First-principles data

SevenNet-l3i5 (machine-learned potential) run on NiPtCo2Si4 (Pm), [010] axis strained uniaxially by +1.2% finished: V/N = 12.8 Å^3/atom
DFT-PBE run on NiSi2 (Fm-3m), +1% biaxial strain in the (111) plane finished: V/N = 13.6 Å^3/atom; vs measured: unstrained NiSi2 (Fm-3m): volume = 13.17 Å³/atom (diffraction)